Formula, Symmetry, System, experiment, Functional, Remark, Theoretical E_gap [eV]
corundum-type diindium trioxide, -, under biaxial strain of -0.75% in the (11-20) plane, "unstrained In2O3 (corundum (α), R-3c): optical gap 3.7 eV", DFT-HSE06, -, 2.77
Sc2Se2Te, Immm, under biaxial strain of +1% in the (100) plane, -, evGW@r2SCAN, -, 2.23
Ca3Cd2Se4Te, Cm, -, -, DFT-HSE06, -, 2.07
In2S3, R-3c, -, "In2S3 (I41/amd): band gap 2.12 eV (powder, optical characterisation)", vdW-DF, -, 0.00
CaAgPO4, I-4, -, -, vdW-DF-cx, -, 2.25
CuPdSrZn, R3m, -, -, DFT-HSE06, -, 0.00
Ag3AuCsP2Rb, Cm, -, -, TM, -, 0.84
infinite-layer CuO2Sr, -, -, CuO2Sr (phase not stated): optical gap 1.8 eV (charge-transfer gap), HSEsol+SOC, -, 0.00
ordered Hf0.75Zr0.25Se2, P-3m1, at 2 gigapascals, -, N12, doubtful: the gap is so narrow that the bands may be crossed or inverted, 0.11
GaAl4Sb5, I-4, -, "Al0.8Ga0.2Sb (alloy, F-43m): band gap 1.49 eV (300 K, cast ingot, p-type 8.6e17 to 2.8e18 cm-3, optical)", HSEsol, -, 1.63
CSi7, R3m, -, -, vdW-DF2, -, 0.00
GeMg3O8Zn3, C2/m, -, -, DFT-HSE06, -, 4.00
AlBeInSe3Te, P1, at 3 gigapascals, -, optB86b-vdW, -, 1.37
ordered GaTe0.25Se0.25S0.5, Cm, -, -, HSE06+D3(BJ), -, 1.67
HfTi2Li3, P4/mmm, -, -, optB88-vdW, -, 0.00
Br6SrTh, C2/m, in the CaThBr6 lattice, -, DD-RSH-CAM, -, 6.25
tetragonal SiS2, I-42d, -, -, HSE12, -, 4.54
ordered Mg0.25Zn0.75Se0.75Te0.25, P3m1, -, -, GW (G₀W₀@r2SCAN), -, 1.87
BaPtTe6, P-1, -, -, MS0, -, 0.33
InO4ScZn, Imma, -, -, DFT-HSE06, -, 4.06
wurtzite BeS, P63mc, -, BeS (F-43m): band gap 5.5 eV, QSGW, -, 5.48
Al2Re3Si4, C2, -, -, vdW-DF3-opt1, -, 0.00
ordered LaW2Si0.5Ge1.5C, I4mm, uniaxial strain ε = -1.6% along [110], -, DFT-PBEsol, -, 0.00
Bi2O5Ti, Cmc21, -, -, DFT (LDA), -, 2.51